Simulation summary

Compound, Space group, Case, lab value, Theory, Calculated smallest direct gap [eV]
In2BP3, I-4m2, -, -, PBE0@PBE, 1.788
frankdicksonite (barium fluoride), -, -, "smallest direct gap 11.0 eV (fluorite, single crystal, Γ15-Γ1 interband transition, above exciton peak, reflection spectra)", r2SCAN, 7.386
wurtzite cadmium sulfide, "P6_3mc, no. 186", -, band gap 2.53 eV (298 K), HSEsol, 2.137
antifluorite Na2Se, Fm-3m, +2% biaxial strain in the (110) plane, -, LDA, 1.956
tetragonal ordered Sc0.5In0.5N, "P-4m2, no. 115", biaxially strained by +1% in the (001) plane, -, HSE06, 3.034
rock-salt PbSe, Fm-3m, -1.5% biaxial strain in the (111) plane, "unstrained PbSe (rocksalt, Fm-3m): smallest direct gap 0.29 eV (300 K)", PBE0, 1.277
periclase (magnesium oxide), -, biaxially strained by -3.6% in the (111) plane, unstrained MgO (Fm-3m): band gap 7.8 eV (direct), HSE06, 6.908
trigonal ordered Mg0.5Zn0.5O, "P3m1, no. 156", biaxially strained by -1.5% in the (0001) plane, "Mg0.5Zn0.5O (alloy, P63mc): band gap 4.5 eV (film)", HSE06@PBE, 3.604